First-principles data

MACE-MPA-0 (machine-learned potential) run on ruthenium dioxide (space group #136), under biaxial strain of +1.2% in the (001) plane finished: volume = 11.1 Å³ per atom [measured: unstrained RuO2 (P42/mnm): volume 10.45 Å³/atom (diffraction)]
PET-OMAD-S (machine-learned potential) run on Cd3PbS4 (space group #221) finished: bulk modulus = 67 GPa